Simulation summary

crystal, symmetry, case, theory, remark, result, measured
Li2Ba2ZrSe4S, Cm, -, r²SCAN, -, mean electronic relative permittivity 5.896; long-wavelength refractive index (mean over directions) 2.428, -
1T-platinum disulfide, -, pressurized to 6 GPa, r2SCAN+D3(BJ), -, change in volume -11.91 %, -
Ag1 Ca1 In5, "P4/mmm, No. 123", -, PET-OMat-S (machine-learned potential), without LO-TO splitting, highest zone-center phonon frequency 168 cm⁻¹, -
In1 S4 Sb1, "P2/m, No. 10", "ε_[010] = -1.5%, uniaxial", optPBE-vdW, -, "energy relative to the unstrained cell 1.748 meV/atom; uniaxial stress, positive in tension -1.516 GPa", -
Hf2 Te6 Ti1, "C2/m, No. 12", -, optB88-vdW, -, volume 31 Å³ per atom, -
ThSe2Cl2, C2/m, +3% biaxial strain in the (001) plane, MACE-MPA-0+D3(BJ) (machine-learned potential), without LO-TO splitting, highest zone-center phonon frequency 241 cm⁻¹, -
Au1 Hf4 N2 Zn1, "P-6m2, No. 187", -, r2SCAN+SOC, doubtful: it includes the strain energy of another functional's geometry, formation energy -1.1 eV per atom, -
Ni6 Sb1 Ta1, "Cmmm, No. 65", -, LDA, -, density of states within about 0.2 eV of the Fermi level 0.524 states/eV per atom, -
Cu3 Ni1 P4 Ru4, "P-43m, No. 215", in the unit cell of Ru₄NiPd₃P₄, WC, -, calculated band gap 0.0 eV, -
Tl3In2P3S3, Pmm2, -, MS1, -, mean electron effective mass 0.08 electron masses, -
Br6 Cs1 Ge1 Sc1, "P312, No. 149", -, r²SCAN, without LO-TO splitting, highest zone-center phonon frequency 253 cm⁻¹, -
Rb3AuCl2, Immm, -, vdW-DF2, -, calculated smallest direct gap 3.442 eV, -
Ru3 Ti4 W1, "P4/mmm, No. 123", -, PBEsol, without LO-TO splitting, highest zone-center phonon frequency 364 cm⁻¹, -
niobium gallium carbide MAX phase, -, "biaxial ε∥ = +1.2%, (11-20) plane", r²SCAN, -, lattice constant a 3.159 Å; lattice constant c 13.71 Å; density 7.574 g/cm³; mean distance to the nearest neighbour 2.352 Å; shortest distance from Nb to its first shell of neighbours 2.186 Å; longest distance from Nb to its first shell of neighbours 2.205 Å, "unstrained Nb2GaC (Cr2AlC type, P63/mmc): a = 3.131 Å; unstrained Nb2GaC (P63/mmc): density = 7.73 g/cm³"
ordered In₀.₆Ga₀.₄As₀.₈Sb₀.₂, "R3m, No. 160", "(0001)-plane biaxial strain: +2%, cell clamped out of plane", MACE-MPA-0 (machine-learned potential), -, lowest optical phonon at the zone centre (negative if imaginary) 29.83 cm⁻¹, -
h-boron nitride, "P6₃/mmc, No. 194", +3.6% [11-20]/[0001] shear strain, HSE06, "doubtful: the step to a band edge, which was taken from another method's bands, may not hold here", calculated smallest direct gap 5.861 eV, "BN (hexagonal (h-BN), P63/mmc): smallest direct gap = 6.4 eV (film, 300 K, photocurrent spectroscopy)"